NbTaTi (P3m1, No. 156) / PET-OMat-S (machine-learned potential) / elastic constant C44 36.96 GPa / Poisson's ratio (Hill average) 0.391 / longitudinal speed of sound in a polycrystal 4.411 km/s / transverse speed of sound in a polycrystal 1.863 km/s / elastic Debye temperature 239.8 K [experiment: NbTaTi (alloy, Im-3m): Debye temperature = 222 K (calorimetric, T³ term of normal-state heat capacity)]
ordered In0.2Ga0.8N (R3m, No. 160) / GFN1-xTB (tight binding) / elastic constant C44 42.59 GPa / Poisson's ratio (Hill average) 0.283 / Vickers hardness (empirical estimate) 7.206 GPa / longitudinal speed of sound in a polycrystal 5.289 km/s / transverse speed of sound in a polycrystal 2.910 km/s / elastic Debye temperature 403.9 K
AgNi2Pt3 (P4/mmm, No. 123) / EAM (force field) / elastic constant C44 66.75 GPa / Poisson's ratio (Hill average) 0.375 / longitudinal speed of sound in a polycrystal 3.938 km/s / transverse speed of sound in a polycrystal 1.760 km/s / elastic Debye temperature 247.5 K
PdIr (P-6m2, No. 187) / PET-OMAD-S (machine-learned potential) / elastic constant C44 61.63 GPa / Poisson's ratio (Hill average) 0.351 / longitudinal speed of sound in a polycrystal 4.858 km/s / transverse speed of sound in a polycrystal 2.326 km/s / elastic Debye temperature 321.1 K